AgNbWO$_{6}$ (space group F$\bar{4}$3m, no. 216) by r2SCAN+U → V/N 13.0 Å3/atom
Ba₂HfNbO₆ (space group Fm3̄m) by DFT-r2SCAN → V/N 14.2 Å3/atom
Ba4Bi3O11 (space group Amm2) by DFT-r2SCAN → V/N 18.3 Å3/atom
HfNbCN (space group P4/mmm) by DFT-r2SCAN → V/N 11.5 Å3/atom
CsLiWO4 (space group I-4) by DFT-HSE06 → V/N 21.0 Å3/atom
TaCoSi (space group Pnma, no. 62) by DFT-r2SCAN → V/N 13.0 Å3/atom
Ni$_{3}$WO$_{6}$ (space group R3, no. 146) by r2SCAN+U → V/N 10.3 Å3/atom
Re$_{2}$B (space group P6$_{3}$/mmc, no. 194) by r2SCAN+rVV10 → V/N 11.9 Å3/atom
Sn$_{2}$Se$_{3}$ (space group R$\bar{3}$, no. 148) by DFT-r2SCAN → V/N 28.6 Å3/atom
HfTe (space group P$\bar{6}$m2, no. 187) by DFT-r2SCAN → V/N 23.5 Å3/atom
Ag$_{3}$Sn (space group P6$_{3}$/mmc, no. 194) by DFT-r2SCAN → V/N 18.8 Å3/atom [experiment: Ag3Sn (Pmmn): volume 18.49 Å³/atom (diffraction)]
Li$_{2}$CdGa$_{2}$O$_{5}$ (space group C222, no. 21) by DFT-HSE06 → V/N 11.8 Å3/atom